Q: What does r2SCAN+U give for Ra$_{2}$MnTaO$_{6}$ (I4/mmm, No. 139)?
A: The absolute local spin moment on Mn including SOC is 3.35 Bohr magnetons.

Task: estimate the r²SCAN result for BaYBS$_{4}$ (P2$_{1}$/m, No. 11).
Answer: band gap pressure coefficient 1.4 meV/GPa, calculated volume deformation potential of the band gap a$_{V}$ -0.07 eV, calculated dE_g^dir/d ln V -0.64 eV and bulk modulus (K) 49.1 GPa

Q: What does r²SCAN give for Ca$_{4}$PuH$_{10}$ (R-3m, No. 166)?
A: The density of electronic states at ε$_{F}$ is 0.039 per eV per atom.

Task: estimate the r2SCAN shifted to the HSE06 gap + spin-orbit coupling result for FrPb$_{2}$F$_{5}$ (I4/mmm, No. 139).
Answer: long-wavelength index of refraction 1.85, ion-clamped dielectric constant 3.41, n at 589 nm 1.89, zero-frequency electronic birefringence Δn(0) 0.067, refractive-index anisotropy at 589 nm 0.080 and Abbe number 24

Task: estimate the r²SCAN result for SrAuAl4Ge2 (R-3m).
Answer: elastic stiffness C11 148 GPa, elastic stiffness C12 45.4 GPa, elastic stiffness C13 39.1 GPa, elastic stiffness C33 126 GPa, elastic stiffness C44 43.1 GPa and elastic stiffness C14 14.2 GPa

Task: estimate the r²SCAN result for PbBiCu4FeS6 (Pmc21).
Answer: elastic stiffness C11 125 GPa, elastic stiffness C12 56.6 GPa, elastic stiffness C13 37.8 GPa, elastic stiffness C22 109 GPa, elastic stiffness C23 43.0 GPa and elastic stiffness C33 106 GPa

Task: estimate the r²SCAN result for Na2CuHgF8 (P-1).
Answer: NN Cu–F separation 1.76 Å, NN Hg–F separation 2.05 Å and NN Na–F separation 2.31 Å

Q: What does r²SCAN give for BaSrCa2Rh (P4/mmm)?
A: The EFG V$_{zz}$ (Ba) is -3.79 ×10²¹ V/m², the quadrupole asymmetry parameter for barium is 0.00, the Ba quadrupolar coupling constant C$_{Q}$ (absolute value) is 21.6 MHz, the highest-frequency Ba NQR line is 10.8 MHz, the EFG V$_{zz}$ (Sr) is -0.86 ×10²¹ V/m² and the quadrupole asymmetry parameter for strontium is 0.00.

Task: estimate the r²SCAN result for Nb$_{2}$Co$_{3}$Zn (P6$_{3}$/mmc, No. 194).
Answer: ε′(633 nm) 0.89 and imaginary dielectric function ε$_{2}$(633 nm) 32

Q: What does r2SCAN+rVV10 give for SrBiCuSe$_{3}$ (P2$_{1}$/m, No. 11)?
A: The conduction-band effective mass is 0.34 m_0.

Q: What does r2SCAN+rVV10 give for orthorhombic RbCeZnS3 (No. 63)?
A: The number of 4p electrons per rubidium atom in filled states is 6.0, the occupied Rb 4p band center relative to the valence band maximum is -11.75 eV, the number of 5d electrons per cerium atom in filled states is 1.8, the number of 4f electrons per cerium atom in filled states is 1.3, the occupied Ce 4f band center relative to the valence band maximum is -0.35 eV and the number of 3d electrons per zinc atom in filled states is 10.

Task: estimate the r²SCAN result for RbTcF8 (P4/nmm).
Answer: hull distance 0.0 meV/atom, E$_{coh}$ 3.63 eV atom⁻¹ and ρ$_{calc}$ 3.94 g cm⁻³

Task: estimate the r2SCAN+U+rVV10 result for KBiVCl$_{6}$ (P-31c, No. 163).
Answer: depth of the opposite-spin VBM below the overall VBM 1.96 eV and width of the fully spin-polarized energy window above the CBM 0.04 eV

Q: What does r²SCAN give for La$_{2}$Al$_{2}$Ge (Cmcm, No. 63)?
A: The density of electronic states at ε$_{F}$ is 0.40 per eV per atom.

Q: What does r²SCAN give for Ba$_{2}$Pd (Pnnm, No. 58)?
A: The unscreened Drude plasma frequency ħω_p is 1.81 eV, the smallest principal Drude plasma energy ħω_p is 1.73 eV, the lowest plasmon energy is 5.59 eV, the plasmonic quality factor −ε$_{1}$/ε$_{2}$ at 633 nm is 0.75, the solar absorptivity of the opaque material is 50 % and the fraction of daylight transmitted by a 10-nm-thick film is 58 %.

Q: What does r2SCAN+rVV10 give for C21H30CuF6Sb (R3)?
A: The hull distance is 118 meV/atom, the E$_{coh}$ is 4.51 eV atom⁻¹, the ρ$_{calc}$ is 1.96 g cm⁻³ and the formation energy with SOC is -0.369 eV atom⁻¹.

Task: estimate the r²SCAN result for Ta$_{2}$Ru$_{3}$Pt$_{3}$ (Pmmm, No. 47).
Answer: ε″ (interband, 3 eV) 33 and ε″ (interband, 5 eV) 12

Q: What does r²SCAN give for Sc4Pt3Cu (Pm)?
A: The volume is 18.4 Å³ per atom.

Q: What does r2SCAN+rVV10 give for rhombohedral Na4Dy3TmSe8 (No. 166)?
A: The hull distance is 1 meV/atom and the ρ$_{calc}$ is 5.77 g cm⁻³.

Q: What does r²SCAN give for SnWO4 (P2/c)?
A: The volume is 15.6 Å³ per atom.
Experimentally, SnWO4 (Pnna) has a volume of 13.65 Å³/atom (diffraction).

Q: What does GW (G0W0@r2SCAN) give for Tl$_{3}$BS$_{3}$ (P2$_{1}$/m, No. 11)?
A: The calculated band gap E$_{g}$ is 2.22 eV.

Q: What does r²SCAN give for Rb$_{2}$RhF$_{6}$ (P-3m1, No. 164)?
A: The EFG V$_{zz}$ (F) is 16.6 ×10²¹ V/m² and the quadrupole asymmetry parameter for fluorine is 0.21.

Task: estimate the r2SCAN+rVV10 result for Ga$_{2}$BiSb (I-42d, No. 122).
Answer: L* value 70, CIELAB a* 5, color parameter b* 1 and chroma C* 5

Task: estimate the r²SCAN result for Ge$_{14}$Si$_{17}$P (Pm, No. 6).
Answer: number of 4s electrons per germanium atom in filled states 1.3, DOS-weighted average of E − E$_{F}$ over occupied Ge 4s states -10.17 eV, number of 4p electrons per germanium atom in filled states 2.8, DOS-weighted average of E − E$_{F}$ over occupied Ge 4p states -4.53 eV, number of 3p electrons per silicon atom in filled states 2.7 and DOS-weighted average of E − E$_{F}$ over occupied Si 3p states -4.81 eV

Task: estimate the r2SCAN+U result for MnCr(PO$_{4}$)$_{2}$ (P1, No. 1).
Answer: splitting between the top valence band and the next same-spin band 0.06 eV

Task: estimate the r²SCAN result for Mg$_{12}$ZnGa$_{3}$ (P4/mmm, No. 123).
Answer: bandwidth of hyperbolic dispersion 0.00 eV and average interband ε₂ between 800 and 2500 nm 49

Task: estimate the r2SCAN+rVV10 result for Ir(SH)S (P2$_{1}$/m, No. 11).
Answer: cohesive energy with SOC 4.17 eV atom⁻¹

Task: estimate the r2SCAN+rVV10 result for ZnPdCl$_{6}$ (P-31c, No. 163).
Answer: basal-plane hole effective mass 4.9 m_0 and hole mass parallel to the c-axis 4.0 m_0

Q: What does r2SCAN+U give for CaPbCoF$_{6}$ (P-31c, No. 163)?
A: The calculated minimum direct band gap is 4.03 eV and the calculated E$_{g}$ (with SOC) is 3.92 eV.

Task: estimate the r²SCAN result for V$_{3}$Cr$_{2}$Pd (P4/mmm, No. 123).
Answer: Pd quadrupolar coupling constant C$_{Q}$ (absolute value) 76.3 MHz and highest-frequency Pd NQR line 22.9 MHz

Q: What does r²SCAN give for Ba$_{2}$YF$_{8}$ (C2/m, No. 12)?
A: The average Bader charge of Ba is 1.74 e, the average Bader charge of Y is 2.43 e and the average Bader charge of F is -0.74 e.

Q: What does r²SCAN give for Mg$_{3}$TiPd$_{4}$ (P4/mmm, No. 123)?
A: The unscreened Drude plasma frequency ħω_p is 4.85 eV, the smallest principal Drude plasma energy ħω_p is 4.75 eV, the lowest plasmon energy is 12.38 eV, the plasmonic quality factor −ε$_{1}$/ε$_{2}$ at 633 nm is 0.63, the solar absorptivity of the opaque material is 34 % and the fraction of daylight transmitted by a 10-nm-thick film is 35 %.